At the WC level, hcp nickel (P6_3/mmc, hexagonal) shows a net spin moment of 0.6 μB per atom. When Ni (Fm-3m) is measured, the saturation moment per atom is 0.6 μB (bulk value).

According to PBE, cubic perovskite strontium ferrate(IV) (Pm-3m, cubic) has a net spin moment of 0.7 μB per atom. In experiments on it, the saturation moment per atom is 0.7 μB (in a saturating field, 4 K, pulsed-field magnetization along [111]).

According to PBE, Fe3Pt2Ni3 (Pmmm, orthorhombic) ((010)-plane biaxial strain: -0.5%) has a net spin moment of 1.4 μB per atom.

At the LAK level, Mn3ZnC (Pm-3m, cubic) shows a net spin moment of 1.8 μB per atom. In the lab, it shows a saturation moment per atom of 0.948 μB (perovskite, printed per Mn atom).

At the PBE level, CaZnFe4O8 (R3m, rhombohedral) ([1-100] axis strained uniaxially by -1.5%) (remark: doubtful: the cells may differ in a second way, such as a distortion that only some of them made, so their differences needn't come from the stated change) shows a net spin moment of 0.6 μB per atom.

At the PBE level, Ta2Nb2CrN5 (C2/m, monoclinic) shows a net spin moment of 0.3 μB per atom.

According to PBEsol, Co3Cu3Sn2 (Pmm2, orthorhombic) ([100] axis strained uniaxially by +1.2%) has a net spin moment of 0.3 μB per atom.

At the SCAN level, Li2NdIn (Fm-3m) (remark: not the ground state) shows a net spin moment of 0.8 μB per atom.

According to revPBE, a sheet of MnCl2 (remark: not the ground state) has a net spin moment of 1.7 μB per atom.

According to PBEsol, LuDyFe4 (F-43m) (-2.4% biaxial strain in the (001) plane) has a net spin moment of 0.1 μB per atom.

According to r2SCAN, Mn2FeMoO6 (P1, triclinic) has a net spin moment of 0.4 μB per atom.

According to PBEsol, RuCoNi2 (F-43m, cubic) has a net spin moment of 0.9 μB per atom.

According to RPBE, RuCo3 (Cmmm) has a net spin moment of 1.4 μB per atom.

According to PBE, a nanosheet of chromium oxybromide (CrOBr) (biaxial in-plane strain ε = +1.5%) has a net spin moment of 1.0 μB per atom.

At the PBEsol+U level, clinopyroxene CaCoSi2O6 ([010] axis strained uniaxially by -2%) shows a net spin moment of 0.3 μB per atom.

At the LDA level, chromium niobate (CrNbO4) (Cmmm, orthorhombic) (constrained to the TiNbO4 lattice) shows a net spin moment of 0.5 μB per atom.

According to r2SCAN, K2CoMnF8 (P2_1/c, monoclinic) has a net spin moment of 0.0 μB per atom.

According to LAK, HfVN2 (P4/mmm) has a net spin moment of 0.5 μB per atom.

At the PBE+U level, Cu2CrSiO5 (P4/nmm, tetragonal) shows a net spin moment of 0.2 μB per atom.

At the LDA level, ThFe2 (Fd-3m) (at 9 GPa) shows a net spin moment of 0.9 μB per atom.

According to PBEsol, La2FeAlO6 (P4/mmm, tetragonal) has a net spin moment of 0.2 μB per atom.

According to MS2, FeNi2 (I4/mmm, tetragonal) has a net spin moment of 1.3 μB per atom. Experimentally, FeNi2 (alloy, Fm-3m) has a saturation moment per atom of 1.444 μB (2 K, SQUID).

According to PBE, SRO (SrRuO3) (Pnma, orthorhombic) has a net spin moment of 0.4 μB per atom. In the lab, SrRuO3 (Pnma) shows a saturation moment per atom of 0.32 μB (GdFeO3-type orthorhombic perovskite, approximate).

At the HSEsol level, MgCd2CoO4 (Cm, monoclinic) (uniaxial strain ∥ [001]: -4.5%, transverse dimensions constant) shows a net spin moment of 0.0 μB per atom.

According to optB86b-vdW, a nanosheet of CoMnBr4 has a net spin moment of 1.3 μB per atom.

At the WC level, Fe7Ni (C2/m, monoclinic) shows a net spin moment of 1.9 μB per atom.

At the HSE06 level, iron monosilicide (FeSi) (P6/mmm, hexagonal) shows a net spin moment of 1.1 μB per atom. In experiments on FeSi (phase not stated), the saturation moment per atom is 0.1 μB (5 K, disordered alloy, per Fe atom, magnetisation measurements).

At the PBE+U level, SrCo4InO7 (Cmc2_1, orthorhombic) shows a net spin moment of 0.1 μB per atom.

According to PBEsol, CoPt2Ni (P3m1, trigonal) has a net spin moment of 0.8 μB per atom.

According to PBE, NiFe (R-3m) has a net spin moment of 1.6 μB per atom. In the lab, Fe0.5Ni0.5 (alloy, Fm-3m) shows a saturation moment per atom of 1.69 μB (experimental value quoted from Swartzendruber et al.).

At the r2SCAN level, L10 iron platinum (under biaxial strain of +1.6% in the (001) plane, other dimensions fixed) shows a net spin moment of 1.8 μB per atom. In experiments on unstrained FePt (P4/mmm), the net moment is 1.7 μB/atom.

According to PBEsol, FeCoNi (Imm2, orthorhombic) (uniaxial strain ∥ [100]: +2%, transverse dimensions constant) has a net spin moment of 1.6 μB per atom. When unstrained Fe0.3333Co0.3333Ni0.3333 (alloy, Fm-3m) is measured, the saturation moment per atom is 1.7 μB (5 K, SQUID magnetometry).